Simulation summary

| compound | space group | case | theory | remark | result | measured |
|---|---|---|---|---|---|---|
| rucklidgeite (PbBi2Te4) | R-3m | sheet, 1 layer | rev-vdW-DF2 | - | computed minimum direct energy gap 1.256 eV | - |
| Be4TeO7 | F-43m | - | GGA-PBE | - | unit-cell parameter a 7.659 Å | a = 7.577 Å (diffraction) |
| Mn3Ge | Pm-3m | - | GGA-PBE | - | net magnetization 1.26 μ_B/atom | Mn3Ge (D0_22, I4/mmm): saturation moment per atom = 0.23 μB (298 K, composition Mn3.4Ge) |
| BiSbSeTe2 | P2/m | - | PBE+D3(BJ) | without LO-TO splitting | ω_max(Γ) 168 cm-1 | - |
| Sb2Te2S | - | sheet | HSE06+D3(BJ) | - | ionization potential 5.25 eV | - |
| Li2Si | R-3m | In substituting for Si, 1 in 8 | r²SCAN | - | unit-cell parameter a 4.381 Å; length of lattice vector c 18.76 Å; mean nearest-neighbor distance dNN of the dopant site 2.500 Å; change in cell volume per atom 3.694 % | - |
| In2GaP3 | Cm | - | r²SCAN | - | conduction-band effective mass 0.09 m₀ | - |
| NaAuTe | P63/mmc | (11-20) surface, 9.4 Å film | GGA-PBE | - | electron affinity 3.19 eV | - |
| W2MoGe2Si4 | Fmm2 | - | r²SCAN | - | mean atomic volume 14.0 Å3/atom | - |
| InGaS2 | P-6m2 | Cd atom occupying an In lattice site (Cd_In), 12.5% Cd | DFT-LDA | doubtful | total magnetization of the cell 0.000 μB; maximum atom-resolved spin moment 0.000 μB | - |
| LaMn2Ge2 | I4/mmm | (101) surface, 7.5 Å film | GGA-PBEsol | - | density of states N(E) averaged over approximately EF ± 0.2 eV 0.783 states/eV per atom; spin polarisation in the vicinity of the Fermi level -8.17 %; maximum atom-resolved spin moment 2.829 μB | - |
| cubic SiP2 | - | (001) surface plane, 5.7 Å film | GGA-PBEsol | doubtful | work function Φ 4.79 eV | - |